First-principles data

Q: What does DFT (LDA) give for TaW$_4$C$_5$ (space group P-6m2, hexagonal)?
A: The average DOS within approximately ±0.2 eV of the Fermi level is 0.261 states/eV per atom.

Q: What does TPSS give for AuGaSeTe (space group R3m, rhombohedral) (under biaxial strain of +1% in the (0001) plane)?
A: The average DOS within approximately ±0.2 eV of the Fermi level is 0.177 states/eV per atom and the Fermi-surface average of v$_F$ is 3.774 10⁵ m/s.

Task: estimate the DFT (LDA) result for PbSn (space group I-4m2, tetragonal).
Answer: average DOS within approximately ±0.2 eV of the Fermi level 0.587 states/eV per atom and Fermi-surface average of v$_F$ 11.47 10⁵ m/s

Task: estimate the DFT-PBE result for Mn$_6$O (space group P-31m, trigonal) (+0.5% strain applied along the [0001] axis).
Answer: average DOS within approximately ±0.2 eV of the Fermi level 1.147 states/eV per atom

Task: estimate the DFT-PBE result for PdAu$_2$In$_3$ (space group R3m, rhombohedral) (under biaxial strain of +1.5% in the (0001) plane).
Answer: average DOS within approximately ±0.2 eV of the Fermi level 0.411 states/eV per atom and mean in-plane normal stress in the tension-positive convention 1.350 GPa

Task: estimate the r2SCAN+rVV10 result for TiCo (space group P-6m2, hexagonal).
Answer: average DOS within approximately ±0.2 eV of the Fermi level 1.234 states/eV per atom and Fermi-surface average of v$_F$ 2.404 10⁵ m/s

Task: estimate the DFT (LDA) result for Co$_4$InTl (space group P-6m2, hexagonal).
Answer: average DOS within approximately ±0.2 eV of the Fermi level 1.812 states/eV per atom, spin polarization around the Fermi energy -66.90 % and largest local magnetic moment (spin contribution) 1.291 μ_B

Task: estimate the DFT (LDA) result for Sr2NbSnO6 (space group P4/mmm).
Answer: average DOS within approximately ±0.2 eV of the Fermi level 0.406 states/eV per atom

Q: What does DFT-PBE give for Ba$_2$FeWO$_6$ (space group Fm-3m, cubic) (under biaxial strain of -1% in the (001) plane)?
A: The average DOS within approximately ±0.2 eV of the Fermi level is 0.222 states/eV per atom, the spin polarization around the Fermi energy is -100 % and the largest local magnetic moment (spin contribution) is 3.705 μ_B.
Measurements on unstrained Ba2FeWO6 (I4/m) find an ordered moment of 3.49 μB (for Fe, 10 K, neutron powder diffraction).

Task: estimate the DFT (LDA) result for ZrAs (space group Fm-3m).
Answer: average DOS within approximately ±0.2 eV of the Fermi level 0.481 states/eV per atom, Fermi-surface average of v$_F$ 7.495 10⁵ m/s, modulus of rigidity (Hill average) 71.51 GPa, VRH Young's modulus 182.6 GPa, second-order elastic constant C$_{11}$ 347.0 GPa and second-order elastic constant C$_{12}$ 30.91 GPa

Task: estimate the PBEsol+D3(BJ) result for SrMg (space group Pm-3m).
Answer: average DOS within approximately ±0.2 eV of the Fermi level 0.836 states/eV per atom and Fermi-surface average of v$_F$ 4.715 10⁵ m/s

Q: What does DFT-PBEsol give for shandite-type Ni$_3$Tl$_2$S$_2$ (under biaxial strain of +1.5% in the (10-10) plane)?
A: The average DOS within approximately ±0.2 eV of the Fermi level is 0.642 states/eV per atom, the E$_{strained}$ − E$_{unstrained}$ is 2.205 meV/atom and the mean in-plane normal stress in the tension-positive convention is 1.433 GPa.

Q: What does PBE+D3 give for AlHg (space group P-6m2, hexagonal) (remark: doubtful: it relaxed to a cell whose proportions differ from the given one's by over 8%)?
A: The average DOS within approximately ±0.2 eV of the Fermi level is 0.376 states/eV per atom and the Fermi-surface average of v$_F$ is 13.08 10⁵ m/s.

Q: What does DFT-PBEsol give for La2TiFeO6 (space group R-3) (-2% biaxial strain in the (0001) plane)?
A: The average DOS within approximately ±0.2 eV of the Fermi level is 0.339 states/eV per atom, the spin polarization around the Fermi energy is -100 %, the largest local magnetic moment (spin contribution) is 3.540 μ_B, the E$_{strained}$ − E$_{unstrained}$ is 8.986 meV/atom and the mean in-plane normal stress in the tension-positive convention is -5.941 GPa.

Task: estimate the DFT (LDA) result for MnAuAl$_4$ (space group I422, tetragonal) (+1.5% strain applied along the [001] axis).
Answer: average DOS within approximately ±0.2 eV of the Fermi level 0.500 states/eV per atom, spin polarization around the Fermi energy 16.14 % and largest local magnetic moment (spin contribution) 1.634 μ_B

Q: What does LAK give for FeTi$_2$Te$_3$Se (space group Cm, monoclinic)?
A: The average DOS within approximately ±0.2 eV of the Fermi level is 0.574 states/eV per atom, the spin polarization around the Fermi energy is 25.88 % and the largest local magnetic moment (spin contribution) is 2.739 μ_B.